Simulation summary

Compound, Symmetry, Case, experiment, Functional, Remark, Result
strontium metavanadate, C2/m, -, SrV2O6 (Pnma): volume 12.49 Å³/atom (diffraction), DFT-r2SCAN, -, average volume per atom 13 Å^3/atom
KNaPH, P3m1, "(11-20) surface, 9.9 Å film", -, DFT-HSE06, -, calculated bandgap 1.4 eV
Y2SnTe4, C2/m, "(001) slab, 6.8 Å thick film", -, PET-MAD-S 1.6 (machine-learned potential), -, surface energy per unit area 0.9 J/m2
La5YIn6, C2/m, "V_La^{0} center (site 1 of 3), 24-atom supercell, referenced to the pure elements", -, DFT-PBEsol, doubtful: it relaxed to a cell whose proportions differ from the given one's by over 8%, formation energy E_f 1.9 eV